Relaxed structures from a DFT study of Fe on Si's site in HfSiO4 (I41/amd)

They can include metastable forms and reference structures, such as a clean host or a free molecule. Learned potentials proposed many of the starting structures, and made any amorphous part.

A periodic cell (FeHf16O64Si15, charge -4, net moment 2 μB), relaxed in HSE06 with forces of up to 0.12 eV/Å left:
96
Lattice="6.5812 -6.5812 5.9708 6.5812 6.5812 5.9708 -6.5812 -6.5812 5.9708" pbc="T T T"
O -1.214 -1.613 2.662
O 1.223 -1.624 2.673
Si 0 -1.654 3.736
Hf 3.227 1.619 3.8
O 3.334 -0.46 4.138
O 3.296 -2.872 4.161
O -0.002 -2.883 4.785
O -0.018 -0.507 4.877
Si 3.283 -1.65 5.215
Hf -0.009 -5.047 5.258
O 4.455 -5.002 5.588
O -4.492 -4.914 5.617
O -2.097 -4.913 5.665
O 2.073 -4.919 5.669
O 4.518 1.644 5.681
O 2.096 1.646 5.773
O 2.084 -1.655 6.295
O 4.491 -1.572 6.265
Hf 6.578 -1.622 6.583
Si -3.317 -4.937 6.73
Si 3.304 -4.945 6.724
O 6.383 -3.583 6.748
Hf 0 -1.664 6.704
Hf 6.587 5.086 6.706
Si 3.328 1.646 6.774
O 6.616 -6.148 6.965
O 6.567 0.459 7.117
O -0.013 -6.112 7.232
O -0.006 -3.7 7.157
O 6.58 2.877 7.162
O -3.28 -6.163 7.773
O 3.278 -6.158 7.786
O -3.341 -3.729 7.803
O 3.342 -3.721 7.774
O 3.34 0.426 7.835
O 3.348 2.865 7.833
Hf -3.289 -8.214 8.201
Hf 3.297 -8.209 8.198
Hf 3.359 -1.662 8.207
Si 6.576 1.645 8.219
Si -0.003 -4.883 8.261
Fe 6.703 -4.564 8.254
O -1.233 -8.158 8.58
O 1.243 -8.128 8.562
O -1.221 -1.687 8.61
O 1.232 -1.683 8.609
O 5.37 -1.722 8.577
O 7.813 -1.643 8.573
Si 6.626 -2.62 9.23
O -1.221 -4.876 9.318
O 1.218 -4.875 9.313
O 5.359 1.636 9.291
O 7.795 1.631 9.289
O 7.912 -5.233 9.534
O 5.264 -5.141 9.506
Si 0.013 -8.15 9.597
Si 0.006 -1.669 9.665
Hf 3.296 1.641 9.725
Hf 9.854 1.631 9.721
Hf 3.371 -4.954 9.76
O 3.302 -9.443 10.111
O 3.255 -7.033 10.124
O 3.304 -2.857 10.12
O 9.855 -2.864 10.125
O 3.287 -0.435 10.13
O 9.878 -0.447 10.112
O 0.053 -9.391 10.586
O 0 -6.96 10.715
O -0.004 -0.434 10.679
O 0.004 -2.846 10.775
O 6.594 -2.857 10.855
O 6.577 -0.366 10.93
Hf 6.577 -4.978 11.144
Hf -0.017 -11.51 11.209
Si 3.298 -8.239 11.184
Hf 0.001 -4.884 11.216
Si 3.293 -1.651 11.19
Si 9.877 -1.65 11.187
O 2.059 -4.935 11.655
O 4.485 -4.929 11.74
O 2.082 -8.219 12.233
O 4.49 -8.244 12.273
O 2.077 -1.656 12.257
O 4.474 -1.672 12.281
O 8.696 -1.661 12.277
O 11.093 -1.646 12.254
Hf 6.584 -1.566 12.549
Si 3.253 -4.931 12.741
O 6.574 -6.169 13.129
O 6.583 -3.698 13.12
O 3.248 -6.157 13.794
O 3.234 -3.719 13.808
Hf 3.24 -8.24 14.175
Si 6.581 -4.916 14.163
O 5.35 -4.931 15.228
O 7.816 -4.946 15.221

A periodic cell (FeHf16O64Si15, charge +1, net moment 3 μB), relaxed in DD-RSH-CAM with forces of up to 0.18 eV/Å left:
96
Lattice="6.5812 -6.5812 5.9708 6.5812 6.5812 5.9708 -6.5812 -6.5812 5.9708" pbc="T T T"
O -1.199 -1.64 2.647
O 1.194 -1.593 2.63
Si 0.003 -1.626 3.726
Hf 3.429 1.64 3.774
O 3.301 -2.846 4.155
O 3.29 -0.431 4.153
O 0.011 -2.835 4.798
O 0.031 -0.407 4.791
Hf -0.003 -4.93 5.223
Si 3.294 -1.64 5.227
O -2.099 -4.926 5.649
O -4.518 -4.993 5.656
O 4.534 -4.974 5.672
O 2.105 -4.935 5.652
O 2.092 1.645 5.662
O 4.515 1.642 5.656
O 2.093 -1.648 6.303
O 4.505 -1.622 6.289
Si -3.304 -4.943 6.726
Si 3.306 -4.945 6.731
Hf 0.011 -1.652 6.716
Hf 6.591 -1.618 6.656
Si 3.291 1.642 6.731
Hf 6.588 4.797 6.672
O 6.621 -3.634 6.895
O 6.512 -6.216 7.024
O 0.012 -6.13 7.107
O 0.013 -3.727 7.117
O 6.581 0.43 7.144
O 6.591 2.813 7.148
O -3.299 -6.139 7.811
O 3.337 -6.146 7.805
O -3.322 -3.745 7.811
O 3.336 -3.739 7.801
O 3.306 0.436 7.803
O 3.314 2.849 7.8
Hf -3.286 -8.227 8.21
Hf 3.294 -8.227 8.213
Si 0.028 -4.932 8.184
Fe 6.402 -4.771 8.208
Hf 3.297 -1.655 8.209
Si 6.578 1.614 8.232
O -1.208 -8.164 8.585
O 1.209 -8.174 8.581
O -1.203 -1.674 8.618
O 1.208 -1.666 8.612
O 5.386 -1.703 8.622
O 7.795 -1.67 8.62
O -1.169 -4.937 9.27
O 1.211 -4.941 9.272
O 5.373 1.636 9.299
O 7.774 1.632 9.311
O 7.853 -4.966 9.367
O 5.274 -4.905 9.538
Si 0.003 -8.179 9.643
Si 0.005 -1.65 9.686
Si 6.593 -1.657 9.693
Hf 3.301 1.637 9.7
Hf 9.851 1.637 9.728
Hf 3.255 -4.942 9.771
O 3.281 -9.442 10.124
O 3.288 -7.029 10.128
O 3.255 -2.856 10.133
O 9.886 -2.869 10.126
O 9.885 -0.452 10.127
O 3.304 -0.445 10.114
O 0.001 -9.402 10.663
O 0.006 -6.999 10.75
O 0.009 -0.45 10.748
O 0.008 -2.875 10.762
O 6.637 -2.882 10.754
O 6.573 -0.453 10.771
Hf 0.011 -11.451 11.084
Si 3.299 -8.234 11.196
Hf 0.011 -4.956 11.194
Si 9.886 -1.656 11.196
Si 3.288 -1.645 11.193
Hf 6.513 -4.935 11.306
O 2.057 -4.945 11.645
O 4.464 -4.943 11.742
O 2.095 -8.212 12.266
O 4.505 -8.229 12.27
O 4.494 -1.664 12.263
O 11.1 -1.662 12.263
O 2.079 -1.636 12.268
O 8.684 -1.647 12.268
Hf 6.592 -1.627 12.664
Si 3.237 -4.941 12.753
O 6.569 -6.141 13.128
O 6.566 -3.718 13.122
O 3.234 -6.146 13.815
O 3.219 -3.727 13.806
Hf 3.292 -8.231 14.181
Si 6.571 -4.927 14.185
O 5.359 -4.923 15.244
O 7.79 -4.921 15.237

A periodic cell (FeHf16O64Si15, net moment 4 μB), relaxed in DD-RSH-CAM:
96
Lattice="6.5812 -6.5812 5.9708 6.5812 6.5812 5.9708 -6.5812 -6.5812 5.9708" pbc="T T T"
O 1.191 -1.604 2.64
O -1.213 -1.64 2.665
Si -0.002 -1.639 3.732
Hf 3.31 1.66 3.758
O 3.281 -2.836 4.141
O 3.29 -0.428 4.158
O 0.006 -2.854 4.797
O 0.036 -0.449 4.824
Hf 0 -4.936 5.224
Si 3.297 -1.64 5.225
O -4.487 -4.972 5.625
O 4.487 -4.901 5.625
O -2.082 -4.943 5.652
O 2.083 -4.931 5.652
O 2.1 1.636 5.689
O 4.508 1.649 5.652
O 2.101 -1.656 6.309
O 4.508 -1.647 6.292
Si -3.297 -4.934 6.718
Si 3.297 -4.939 6.718
Hf 0.008 -1.653 6.707
Hf 6.598 -1.626 6.691
Si 3.311 1.64 6.74
Hf 6.567 4.916 6.692
O 6.444 -6.17 6.984
O 6.719 -3.703 6.984
O -0.002 -6.139 7.128
O 0.003 -3.733 7.129
O 6.585 0.442 7.139
O 6.578 2.848 7.138
O -3.332 -6.127 7.81
O 3.296 -6.15 7.785
O -3.296 -3.723 7.785
O 3.333 -3.746 7.81
O 3.321 0.43 7.807
O 3.308 2.845 7.811
Hf -3.301 -8.217 8.209
Hf 3.288 -8.23 8.211
Si 0 -4.936 8.204
Fe 6.582 -4.936 8.21
Hf 3.302 -1.656 8.211
Si 6.582 1.645 8.217
O -1.214 -8.197 8.613
O 1.201 -8.21 8.608
O -1.2 -1.663 8.609
O 1.215 -1.676 8.613
O 5.392 -1.688 8.61
O 7.795 -1.651 8.636
O -1.202 -4.933 9.282
O 1.203 -4.94 9.282
O 5.378 1.642 9.291
O 7.785 1.647 9.292
O 5.348 -5.074 9.436
O 7.815 -4.799 9.436
Si -0.005 -8.208 9.68
Hf 3.272 -4.952 9.73
Si 0.005 -1.665 9.68
Si 6.584 -1.652 9.703
Hf 3.299 1.637 9.713
Hf 9.864 1.654 9.712
O 3.285 -9.439 10.129
O 3.27 -7.029 10.119
O 3.292 -2.864 10.129
O 9.893 -2.844 10.119
O 3.301 -0.455 10.111
O 9.879 -0.434 10.129
O -0.008 -9.418 10.731
O 0.009 -0.455 10.731
O 0.004 -7.01 10.768
O -0.004 -2.863 10.768
O 6.546 -2.842 10.795
O 6.576 -0.437 10.768
Hf 0.001 -11.517 11.148
Si 3.293 -8.229 11.195
Hf 0 -4.937 11.196
Hf 6.581 -4.937 11.243
Si 3.285 -1.651 11.195
Si 9.87 -1.644 11.196
O 2.073 -4.941 11.623
O 4.482 -4.928 11.66
O 2.093 -8.206 12.272
O 4.503 -8.221 12.262
O 8.66 -1.652 12.262
O 11.07 -1.666 12.272
O 2.073 -1.645 12.262
O 4.481 -1.635 12.28
Si 3.271 -4.931 12.711
Hf 6.573 -1.638 12.678
O 6.585 -6.147 13.117
O 6.579 -3.725 13.117
O 3.274 -6.137 13.782
O 3.26 -3.722 13.778
Hf 3.294 -8.224 14.18
Si 6.582 -4.936 14.181
O 5.371 -4.934 15.245
O 7.793 -4.939 15.245

A periodic cell (FeHf16O64Si15, charge -1, net moment 5 μB), relaxed in DD-RSH-CAM:
96
Lattice="6.5812 -6.5812 5.9708 6.5812 6.5812 5.9708 -6.5812 -6.5812 5.9708" pbc="T T T"
O -1.206 -1.625 2.657
O 1.208 -1.625 2.658
Si 0 -1.641 3.726
Hf 3.278 1.644 3.786
O 3.291 -2.849 4.154
O 3.306 -0.444 4.154
O 0 -2.856 4.794
O 0 -0.458 4.825
Hf -0.001 -4.936 5.224
Si 3.292 -1.645 5.225
O -4.478 -4.936 5.625
O 4.479 -4.937 5.624
O -2.08 -4.936 5.656
O 2.081 -4.937 5.655
O 2.102 1.645 5.739
O 4.512 1.645 5.665
O 2.088 -1.646 6.296
O 4.493 -1.631 6.296
Si -3.295 -4.936 6.724
Si 3.296 -4.936 6.723
Hf -0.001 -1.651 6.701
Hf 6.583 -1.658 6.662
Hf 6.583 4.947 6.663
Si 3.323 1.645 6.761
O 6.582 -6.226 6.932
O 6.581 -3.646 6.932
O 0.001 -6.137 7.124
O 0.001 -3.736 7.124
O 6.582 0.441 7.142
O 6.581 2.849 7.142
O -3.311 -6.144 7.792
O 3.312 -6.143 7.792
O -3.311 -3.73 7.793
O 3.312 -3.729 7.792
O 3.33 0.435 7.825
O 3.33 2.855 7.825
Hf -3.301 -8.217 8.209
Hf 3.301 -8.217 8.212
Si 0 -4.936 8.208
Fe 6.582 -4.936 8.21
Hf 3.301 -1.655 8.211
Si 6.582 1.645 8.213
O -1.21 -8.188 8.595
O 1.211 -8.188 8.595
O -1.21 -1.685 8.596
O 1.21 -1.685 8.595
O 5.375 -1.667 8.629
O 7.788 -1.667 8.628
O -1.204 -4.936 9.279
O 1.204 -4.936 9.278
O 5.381 1.645 9.296
O 7.782 1.645 9.296
O 5.292 -4.936 9.487
O 7.872 -4.937 9.488
Si 0 -8.195 9.659
Si 0 -1.677 9.659
Si 6.581 -1.65 9.697
Hf 3.297 1.645 9.719
Hf 9.867 1.645 9.716
Hf 3.303 -4.937 9.759
O 3.292 -9.43 10.124
O 3.277 -7.024 10.125
O 3.276 -2.848 10.124
O 9.887 -2.848 10.125
O 3.291 -0.442 10.125
O 9.872 -0.444 10.124
O 0 -9.416 10.681
O 0 -0.457 10.681
O 0 -7.006 10.754
O 0 -2.867 10.755
O 6.583 -2.834 10.796
O 6.582 -0.436 10.765
Hf 0.001 -11.517 11.172
Si 3.29 -8.226 11.195
Hf 0.001 -4.937 11.196
Hf 6.581 -4.937 11.219
Si 3.29 -1.647 11.195
Si 9.873 -1.647 11.196
O 2.07 -4.936 11.637
O 4.48 -4.936 11.711
O 2.088 -8.213 12.265
O 4.494 -8.228 12.267
O 2.089 -1.66 12.266
O 11.074 -1.66 12.266
O 4.494 -1.645 12.266
O 8.67 -1.645 12.267
Si 3.259 -4.937 12.732
Hf 6.581 -1.641 12.673
O 6.582 -6.153 13.123
O 6.582 -3.72 13.122
O 3.252 -6.147 13.795
O 3.252 -3.726 13.796
Hf 3.281 -8.237 14.179
Si 6.582 -4.936 14.181
O 5.365 -4.936 15.24
O 7.799 -4.936 15.239

A periodic cell (FeHf16O64Si15, charge -2, net moment 4 μB), relaxed in DD-RSH-CAM with forces of up to 0.23 eV/Å left:
96
Lattice="6.5812 -6.5812 5.9708 6.5812 6.5812 5.9708 -6.5812 -6.5812 5.9708" pbc="T T T"
O -1.204 -1.611 2.655
O 1.215 -1.617 2.669
Si 0 -1.633 3.723
Hf 3.247 1.642 3.809
O 3.295 -2.852 4.161
O 3.319 -0.45 4.152
O -0.003 -2.858 4.785
O -0.017 -0.471 4.842
Hf 0.002 -4.937 5.225
Si 3.292 -1.645 5.224
O 4.466 -4.953 5.608
O -4.465 -4.92 5.608
O -2.078 -4.934 5.664
O 2.079 -4.939 5.665
O 4.52 1.643 5.675
O 2.11 1.654 5.789
O 2.085 -1.642 6.288
O 4.487 -1.618 6.296
Hf 6.578 -1.69 6.642
Hf 6.584 4.98 6.641
Si -3.304 -4.937 6.726
Si 3.304 -4.937 6.727
Hf -0.001 -1.649 6.698
Si 3.341 1.647 6.779
O 6.621 -6.24 6.853
O 6.541 -3.632 6.852
O 0 -6.135 7.118
O 0 -3.738 7.117
O 6.581 0.439 7.148
O 6.583 2.851 7.148
O -3.318 -6.151 7.78
O 3.325 -6.141 7.795
O -3.325 -3.732 7.794
O 3.319 -3.721 7.78
O 3.349 0.435 7.839
O 3.357 2.861 7.838
Hf -3.305 -8.213 8.212
Hf 3.31 -8.208 8.208
Si 0.001 -4.936 8.209
Fe 6.583 -4.935 8.21
Hf 3.305 -1.66 8.209
Si 6.581 1.645 8.211
O -1.209 -8.169 8.58
O 1.216 -8.161 8.582
O -1.215 -1.712 8.582
O 1.21 -1.704 8.581
O 5.366 -1.674 8.64
O 7.786 -1.681 8.625
O -1.205 -4.938 9.272
O 1.206 -4.935 9.273
O 5.383 1.645 9.303
O 7.78 1.645 9.302
Si 0.003 -8.177 9.642
O 7.886 -4.977 9.567
O 5.278 -4.897 9.567
Si -0.003 -1.696 9.642
Si 6.582 -1.659 9.693
Hf 3.295 1.647 9.722
Hf 9.868 1.642 9.725
Hf 3.336 -4.933 9.777
O 3.297 -9.424 10.123
O 3.276 -7.027 10.128
O 3.264 -2.841 10.123
O 9.887 -2.847 10.129
O 3.287 -0.441 10.132
O 9.866 -0.448 10.123
O 0.01 -9.408 10.632
O -0.009 -0.465 10.632
O -0.001 -6.998 10.746
O 0.002 -2.874 10.745
O 6.598 -2.821 10.812
O 6.583 -0.434 10.755
Hf -0.001 -11.518 11.187
Si 3.29 -8.226 11.196
Hf 0 -4.936 11.196
Hf 6.582 -4.936 11.204
Si 3.29 -1.647 11.196
Si 9.873 -1.647 11.195
O 2.062 -4.935 11.645
O 4.472 -4.946 11.759
O 2.09 -8.212 12.263
O 4.488 -8.233 12.269
O 2.096 -1.673 12.268
O 11.073 -1.661 12.262
O 4.496 -1.649 12.26
O 8.674 -1.64 12.268
Si 3.24 -4.939 12.749
Hf 6.586 -1.642 12.667
O 6.582 -6.158 13.13
O 6.581 -3.714 13.13
O 3.225 -6.152 13.809
O 3.233 -3.727 13.81
Hf 3.272 -8.246 14.183
Si 6.582 -4.936 14.181
O 5.359 -4.936 15.231
O 7.803 -4.936 15.232

A periodic cell (FeHf16O64Si15, charge -3, net moment 3 μB), relaxed in DD-RSH-CAM with forces of up to 0.13 eV/Å left:
96
Lattice="6.5812 -6.5812 5.9708 6.5812 6.5812 5.9708 -6.5812 -6.5812 5.9708" pbc="T T T"
O -1.209 -1.616 2.667
O 1.204 -1.61 2.663
Si -0.001 -1.634 3.729
Hf 3.252 1.668 3.786
O 3.29 -2.849 4.161
O 3.317 -0.438 4.16
O 0.004 -2.864 4.781
O 0.001 -0.471 4.844
Hf 0.001 -4.936 5.225
Si 3.296 -1.641 5.225
O -4.467 -4.951 5.604
O 4.466 -4.935 5.606
O -2.08 -4.953 5.653
O 2.072 -4.933 5.668
O 4.522 1.645 5.675
O 2.103 1.649 5.798
O 2.088 -1.646 6.288
O 4.499 -1.62 6.29
Hf 6.582 4.989 6.645
Si -3.302 -4.967 6.725
Si 3.303 -4.938 6.72
Hf -0.017 -1.654 6.714
Hf 6.605 -1.685 6.664
O 6.556 -3.63 6.835
Si 3.341 1.648 6.775
O 6.572 -6.236 6.857
O 0 -6.14 7.122
O 0.012 -3.75 7.11
O 6.572 0.452 7.141
O 6.582 2.859 7.153
O -3.317 -6.194 7.766
O 3.321 -6.146 7.782
O -3.322 -3.811 7.813
O 3.326 -3.732 7.787
O 3.353 0.437 7.838
O 3.356 2.86 7.835
Hf -3.306 -8.213 8.224
Hf 3.308 -8.21 8.21
Si 0.006 -4.939 8.208
Fe 6.616 -4.903 8.21
Hf 3.305 -1.661 8.197
Si 6.579 1.65 8.212
O -1.207 -8.165 8.582
O 1.216 -8.162 8.586
O -1.137 -1.728 8.565
O 1.255 -1.707 8.596
O 7.707 -1.677 8.607
O 5.324 -1.673 8.655
O -1.192 -4.945 9.279
O 1.215 -4.936 9.267
O 5.378 1.644 9.298
O 7.768 1.656 9.31
Si 0.003 -8.177 9.645
O 7.888 -4.963 9.586
O 5.283 -4.944 9.563
Si 0.03 -1.702 9.642
Si 6.551 -1.657 9.695
Hf 3.293 1.644 9.721
Hf 9.864 1.628 9.707
Hf 3.345 -4.936 9.775
O 3.29 -9.431 10.113
O 3.275 -7.027 10.114
O 3.27 -2.849 10.13
O 3.288 -0.443 10.131
O 9.892 -2.86 10.169
O 9.862 -0.423 10.172
O 0.003 -9.415 10.622
O 0.019 -0.47 10.641
O 0 -6.996 10.746
O 0.019 -2.875 10.757
O 6.568 -2.822 10.816
O 6.564 -0.436 10.767
Hf -0.007 -11.518 11.179
Si 3.293 -8.228 11.186
Hf 0.002 -4.935 11.195
Hf 6.581 -4.943 11.212
Si 3.288 -1.648 11.195
Si 9.871 -1.644 11.205
O 2.062 -4.918 11.634
O 4.466 -4.919 11.75
O 2.077 -8.207 12.221
O 4.514 -8.238 12.219
O 2.088 -1.666 12.261
O 11.072 -1.663 12.277
O 4.495 -1.649 12.259
O 8.668 -1.647 12.278
Si 3.235 -4.908 12.749
Hf 6.581 -1.643 12.67
O 6.583 -6.155 13.128
O 6.578 -3.711 13.137
O 3.208 -6.074 13.826
O 3.23 -3.682 13.795
Hf 3.273 -8.245 14.181
Si 6.581 -4.937 14.181
O 5.363 -4.935 15.234
O 7.807 -4.939 15.225

A periodic cell (FeHf16O64Si15, charge -4), relaxed in DD-RSH-CAM:
96
Lattice="6.5812 -6.5812 5.9708 6.5812 6.5812 5.9708 -6.5812 -6.5812 5.9708" pbc="T T T"
O -1.206 -1.615 2.661
O 1.217 -1.627 2.673
Si 0 -1.648 3.734
Hf 3.218 1.613 3.806
O 3.328 -0.469 4.14
O 3.293 -2.868 4.159
O -0.003 -2.869 4.784
O -0.023 -0.512 4.877
Si 3.281 -1.655 5.211
Hf -0.006 -5.036 5.268
O 4.444 -5.007 5.583
O -4.484 -4.922 5.616
O -2.104 -4.911 5.672
O 2.08 -4.917 5.674
O 4.513 1.642 5.684
O 2.111 1.648 5.776
O 2.09 -1.656 6.291
O 4.484 -1.582 6.257
Hf 6.573 -1.637 6.576
Si -3.32 -4.941 6.73
Si 3.307 -4.945 6.722
O 6.365 -3.603 6.722
Hf -0.001 -1.661 6.705
Hf 6.588 5.082 6.701
Si 3.334 1.646 6.777
O 6.615 -6.156 6.955
O 6.568 0.462 7.115
O -0.011 -6.097 7.241
O -0.005 -3.701 7.163
O 6.581 2.86 7.164
O -3.287 -6.158 7.775
O 3.291 -6.148 7.787
O -3.37 -3.742 7.803
O 3.347 -3.731 7.774
O 3.34 0.433 7.834
O 3.349 2.858 7.833
Hf -3.286 -8.217 8.2
Hf 3.298 -8.21 8.195
Hf 3.362 -1.661 8.205
Si 6.576 1.637 8.221
Si 0 -4.878 8.266
Fe 6.667 -4.569 8.254
O -1.223 -8.153 8.58
O 1.239 -8.12 8.561
O -1.215 -1.69 8.61
O 1.224 -1.684 8.61
O 5.37 -1.699 8.572
O 7.811 -1.626 8.565
Si 6.623 -2.579 9.249
O -1.213 -4.873 9.319
O 1.216 -4.873 9.314
O 5.366 1.636 9.292
O 7.79 1.631 9.287
O 5.286 -5.116 9.505
Si 0.016 -8.146 9.595
O 7.9 -5.226 9.551
Si 0.004 -1.675 9.663
Hf 3.296 1.639 9.724
Hf 9.855 1.628 9.719
Hf 3.381 -4.957 9.758
O 3.302 -9.437 10.112
O 3.268 -7.039 10.125
O 3.309 -2.852 10.121
O 9.851 -2.86 10.127
O 9.878 -0.456 10.111
O 3.286 -0.443 10.131
O 0.063 -9.379 10.578
O 0 -6.967 10.714
O -0.007 -0.451 10.677
O 0.005 -2.845 10.771
O 6.59 -2.837 10.868
O 6.578 -0.349 10.955
Hf -0.021 -11.519 11.201
Si 3.297 -8.24 11.182
Hf 6.584 -4.976 11.157
Hf 0.004 -4.888 11.216
Si 3.295 -1.652 11.19
Si 9.876 -1.652 11.186
O 2.069 -4.937 11.655
O 4.475 -4.936 11.729
O 2.086 -8.221 12.226
O 4.48 -8.249 12.272
O 2.084 -1.659 12.254
O 4.464 -1.665 12.282
O 8.707 -1.655 12.277
O 11.086 -1.649 12.251
Hf 6.585 -1.562 12.553
Si 3.255 -4.934 12.738
O 6.576 -6.163 13.129
O 6.586 -3.711 13.127
O 3.253 -6.151 13.791
O 3.242 -3.728 13.802
Hf 3.235 -8.239 14.174
Si 6.584 -4.921 14.167
O 7.811 -4.952 15.221
O 5.359 -4.939 15.227

A periodic cell (FeHf16O64Si15, charge +2, net moment 4 μB), relaxed in HSE06 with forces of up to 0.32 eV/Å left:
96
Lattice="6.5812 -6.5812 5.9708 6.5812 6.5812 5.9708 -6.5812 -6.5812 5.9708" pbc="T T T"
O -1.203 -1.625 2.646
O 1.203 -1.624 2.646
Si 0.001 -1.632 3.736
Hf 3.351 1.644 3.74
O 3.29 -2.855 4.146
O 3.29 -0.427 4.152
O 0 -2.853 4.805
O 0 -0.416 4.81
Hf 0.001 -4.936 5.225
Si 3.293 -1.644 5.224
O -4.515 -4.939 5.634
O -2.083 -4.937 5.646
O 2.084 -4.937 5.646
O 4.516 -4.939 5.634
O 4.516 1.643 5.642
O 2.09 1.644 5.654
O 2.083 -1.647 6.303
O 4.51 -1.643 6.297
Si -3.304 -4.937 6.715
Si 3.305 -4.937 6.715
Hf 0 -1.653 6.71
Hf 6.582 -1.589 6.713
Si 3.303 1.644 6.725
Hf 6.582 4.874 6.704
O 6.581 -6.137 7.035
O 6.582 -3.748 7.046
O 0 -6.148 7.126
O 0 -3.724 7.126
O 6.582 0.439 7.138
O 6.582 2.848 7.136
O -3.314 -6.142 7.803
O 3.315 -6.142 7.803
O -3.313 -3.731 7.801
O 3.313 -3.73 7.801
O 3.307 0.432 7.798
O 3.307 2.858 7.797
Hf -3.293 -8.226 8.212
Hf 3.294 -8.226 8.211
Si 0 -4.936 8.195
Fe 6.582 -4.942 8.218
Hf 3.293 -1.648 8.21
Si 6.582 1.645 8.223
O -1.213 -8.211 8.623
O 1.214 -8.211 8.624
O -1.212 -1.662 8.621
O 1.213 -1.662 8.621
O 5.376 -1.671 8.618
O 7.787 -1.671 8.618
O -1.202 -4.937 9.282
O 1.203 -4.937 9.283
O 5.37 1.646 9.293
O 7.793 1.646 9.293
O 5.38 -4.922 9.384
O 7.784 -4.923 9.383
Si 0 -8.216 9.696
Hf 3.231 -4.937 9.71
Si 0 -1.658 9.695
Si 6.582 -1.658 9.705
Hf 3.299 1.645 9.707
Hf 9.864 1.645 9.707
O 3.292 -9.436 10.117
O 3.292 -7.008 10.122
O 3.289 -2.865 10.123
O 9.874 -2.865 10.123
O 3.294 -0.437 10.116
O 9.87 -0.438 10.116
O 0 -9.427 10.771
O 0 -7.004 10.78
O 0 -2.872 10.776
O 6.581 -2.867 10.787
O 0 -0.444 10.764
O 6.581 -0.437 10.773
Hf 0 -11.517 11.114
Si 3.289 -8.225 11.195
Hf 0 -4.935 11.196
Si 3.289 -1.647 11.195
Si 9.874 -1.647 11.196
Hf 6.582 -4.933 11.27
O 2.067 -4.939 11.613
O 4.492 -4.937 11.625
O 2.072 -8.224 12.268
O 4.499 -8.228 12.274
O 2.072 -1.646 12.268
O 4.499 -1.644 12.275
O 8.664 -1.644 12.275
O 11.092 -1.646 12.268
Si 3.279 -4.937 12.696
Hf 6.582 -1.637 12.683
O 6.582 -6.151 13.116
O 6.582 -3.721 13.116
O 3.275 -6.15 13.769
O 3.274 -3.723 13.768
Hf 3.289 -8.229 14.181
Si 6.582 -4.936 14.183
O 5.364 -4.937 15.246
O 7.799 -4.937 15.247

A periodic cell (FeHf16O64Si15, charge +1, net moment 3 μB), relaxed in HSE06 with forces of up to 0.16 eV/Å left:
96
Lattice="6.5812 -6.5812 5.9708 6.5812 6.5812 5.9708 -6.5812 -6.5812 5.9708" pbc="T T T"
O -1.206 -1.63 2.647
O 1.205 -1.615 2.645
Si 0 -1.634 3.733
Hf 3.353 1.646 3.741
O 3.287 -2.852 4.145
O 3.294 -0.426 4.153
O 0.006 -2.852 4.803
O -0.006 -0.421 4.813
Hf -0.001 -4.936 5.223
Si 3.292 -1.643 5.226
O -4.513 -4.947 5.637
O -2.082 -4.931 5.646
O 2.083 -4.939 5.648
O 4.513 -4.93 5.635
O 2.09 1.645 5.648
O 4.515 1.647 5.642
O 2.082 -1.646 6.305
O 4.51 -1.646 6.299
Si -3.3 -4.937 6.716
Si 3.302 -4.936 6.717
Hf 0 -1.655 6.712
Hf 6.582 -1.588 6.71
Si 3.3 1.644 6.723
Hf 6.582 4.878 6.707
O 6.553 -6.132 7.037
O 6.602 -3.745 7.043
O -0.001 -6.147 7.126
O 0.002 -3.726 7.126
O 6.579 0.441 7.137
O 6.585 2.849 7.137
O -3.305 -6.141 7.805
O 3.319 -6.142 7.804
O -3.319 -3.731 7.804
O 3.311 -3.731 7.805
O 3.305 0.433 7.798
O 3.304 2.856 7.797
Hf -3.288 -8.228 8.211
Hf 3.29 -8.231 8.214
Si 0.001 -4.937 8.195
Fe 6.582 -4.938 8.213
Hf 3.291 -1.644 8.21
Si 6.582 1.645 8.225
O -1.211 -8.215 8.623
O 1.212 -8.214 8.622
O -1.212 -1.662 8.62
O 1.213 -1.659 8.62
O 5.378 -1.677 8.616
O 7.788 -1.663 8.618
O -1.202 -4.934 9.284
O 1.203 -4.938 9.284
O 5.37 1.647 9.293
O 7.793 1.642 9.294
O 5.383 -4.921 9.379
O 7.781 -4.95 9.379
Si 0 -8.218 9.697
Hf 3.228 -4.937 9.714
Si 0.001 -1.656 9.694
Si 6.582 -1.659 9.705
Hf 3.3 1.645 9.707
Hf 9.863 1.647 9.706
O 3.288 -9.438 10.119
O 3.292 -7.009 10.122
O 3.284 -2.865 10.123
O 9.873 -2.862 10.12
O 3.298 -0.438 10.115
O 9.874 -0.437 10.117
O 0 -9.428 10.772
O -0.001 -7.003 10.777
O 0.002 -2.869 10.777
O 6.589 -2.869 10.787
O -0.001 -0.445 10.767
O 6.576 -0.44 10.774
Hf 0.001 -11.52 11.117
Si 3.29 -8.226 11.195
Hf 0.001 -4.936 11.197
Si 3.29 -1.647 11.195
Si 9.874 -1.647 11.196
Hf 6.581 -4.935 11.27
O 2.066 -4.939 11.614
O 4.491 -4.936 11.622
O 2.072 -8.221 12.268
O 4.5 -8.232 12.274
O 2.073 -1.643 12.269
O 4.5 -1.649 12.275
O 8.665 -1.64 12.276
O 11.09 -1.65 12.27
Si 3.28 -4.937 12.696
Hf 6.582 -1.637 12.685
O 6.581 -6.149 13.111
O 6.581 -3.723 13.111
O 3.28 -6.148 13.77
O 3.274 -3.724 13.769
Hf 3.291 -8.224 14.177
Si 6.582 -4.936 14.181
O 5.367 -4.935 15.247
O 7.796 -4.936 15.248
